DFT results

Calculations on monoclinic RbHf6(CN2)2F21 (space group C2/m, No. 12) with r²SCANh yield a calculated E_g (with SOC) of 4.81 eV and an energy above the lowest-energy combination of other phases of 38 meV/atom.

Calculations on triclinic Nb3VO5 (space group P-1, No. 2) with r²SCAN+U yield an average volume per atom of 12.3 Å3/atom.

Calculations on tetragonal Cd2SnSiAs4 (space group I-4, No. 82) (wavelength: 850, thickness: 800, diameter: 10, bias: 2.8, gap: HSE06, bands: hse06) with HSE06, with r²SCAN's spin-orbit correction yield a calculated photodiode E_g of 0.85 eV.

Calculations on zinc-blende mercury(II) sulfide with r²SCAN+rVV10 yield an average volume per atom of 25.6 Å3/atom. In experiments on it, the volume is 25.05 Å³/atom (diffraction).

With r²SCAN+U, we obtain for tetragonal ZnCrTeO6 (space group P42nm, No. 102) a magnetic moment per atom of 0.22 Bohr magnetons per atom.

With DFT-HSE06, we obtain for rhombohedral GaRh3O6 (space group R3, No. 146) a calculated band gap of 2.96 eV.

Calculations on AlGe8Sb (space group Imm2) with r²SCAN+rVV10 yield an average volume per atom of 23.9 Å3/atom.

With DFT-HSE06, we obtain for NaLiMgSiS4 (space group Pc) a calculated band gap of 4.70 eV.

With r²SCAN+rVV10, we obtain for trigonal HgAs (space group P-3m1, No. 164) an average volume per atom of 26.8 Å3/atom.

With DFT-HSE06, we obtain for hexagonal Lu2Al3C3N (space group P63/mmc, No. 194) a calculated band gap of 0.69 eV.

With r²SCAN+rVV10, we obtain for hexagonal KAl2GeAs (space group P63mc, No. 186) (temperature: 300) a largest principal value of the r2SCAN BTE lattice thermal conductivity tensor at 300 K of 8.29 W/m·K, a r2SCAN-BTE orientationally averaged lattice thermal conductivity at 300 K in the isotopically pure limit of 6.25 W/m·K, a four-phonon contribution to the total scattering rate of heat-carrying phonons at 300 K (BTE, r2SCAN) of 9.4 %, a phonon mean free path at which the normalized cumulative κ_L reaches 0.5 (BTE with r2SCAN, T = 300 K) of 25.3 nm, a κ_L along a at 300 K (BTE, r2SCAN) of 8.29 W/m·K and a b-axis lattice thermal conductivity at 300 K from the Boltzmann transport equation with r2SCAN of 8.29 W/m·K.

Calculations on the (001) surface of tetragonal HfNb2Cu (space group P4/nmm, No. 129) with DFT-r2SCAN yield a work function φ of 4.53 eV.

Calculations on tetragonal CaCo2Si2 (space group I4/mmm, No. 139) (spin-orbit: if heavy) with phonons alone in r²SCAN, at 300 K yield an intrinsic (phonon-limited) resistivity ρ_e-ph at T = 300 K (r²SCAN plus SOC correction, if any) of 11.56 μΩ-cm and an electron λ_mfp (300 K, r2SCAN, any SOC correction applied) of 14.6 nm.

Calculations on SeO2 (space group P42/mbc) with r²SCAN+rVV10 yield a largest principal value of the r2SCAN BTE lattice thermal conductivity tensor at 300 K of 4.18 W/m·K.

With DFT-r2SCAN, we obtain for tetragonal Ca4TlPb3 (space group P4/mmm, No. 123) a bulk modulus B_0 of 37 GPa.

Calculations on monoclinic KNa5(PO4)2 (space group P21, No. 4) with DFT-r2SCAN yield an average volume per atom of 14.1 Å3/atom.

With DFT-HSE06, we obtain for orthorhombic LiGaO2 (lithium metagallate) (space group Pna21, No. 33) a calculated smallest direct gap of 5.09 eV. As measured, LiGaO2 (Pna21) has a band gap of 5.6 eV (orthorhombic).

Calculations on tetragonal BaCu2O2 (space group I41/amd, No. 141) (temperature: 300) with Boltzmann equation in r²SCAN+U yield an average lattice thermal conductivity at 300 K from the Boltzmann transport equation with r2SCAN+U of 2.97 W/m·K, a smallest principal value of the lattice thermal conductivity tensor at 300 K from the Boltzmann transport equation with r²SCAN+U of 2.49 W/m·K, a ratio of maximum to minimum directional lattice thermal conductivity at 300 K from the Boltzmann transport equation with r2SCAN+U of 1.29, a mean phonon Γ/ω at 300 K (r2SCAN+U BTE) of 4.09 % and a proportion of κ_lat due to intermode phonon tunnelling at 300 K (Boltzmann transport, r²SCAN+U) of 9.56 %.

With DFT-r2SCAN, we obtain for orthorhombic Al2Si3C2 (space group Imma, No. 74) an average volume per atom of 13.6 Å3/atom.

With linear response in PBEsol, we obtain for tetragonal B5CN4 (space group I-4, No. 82) an electron-phonon coupling constant λ of 0.90.

Calculations on rhombohedral Na4LiAgAl2F12 (space group R3, No. 146) with r²SCAN, of the electrons alone, at long wavelengths yield a birefringence Δn of 0.007 and an optical refractive index of 1.416.

Calculations on the (001) surface of tetragonal Cu2CdSiS4 (space group P-42m, No. 111) with DFT-r2SCAN (remark: may be polar) yield a surface formation energy of 1.21 J/m^2.

Calculations on Po2Te (space group C2/m) with DFT-r2SCAN yield a crystal density of 8.10 g cm⁻³, an energy above the lowest-energy combination of other phases of 9 meV/atom, a cohesive energy per atom of 2.21 eV atom⁻¹ and a density of states at the Fermi level of 0.05 per eV per atom.

Calculations on orthorhombic NiTa2O6 (nickel tantalate) (space group Pbcn, No. 60) with r²SCAN+U yield a crystal density of 8.50 g cm⁻³ and an energy above the lowest-energy combination of other phases of -35 meV/atom.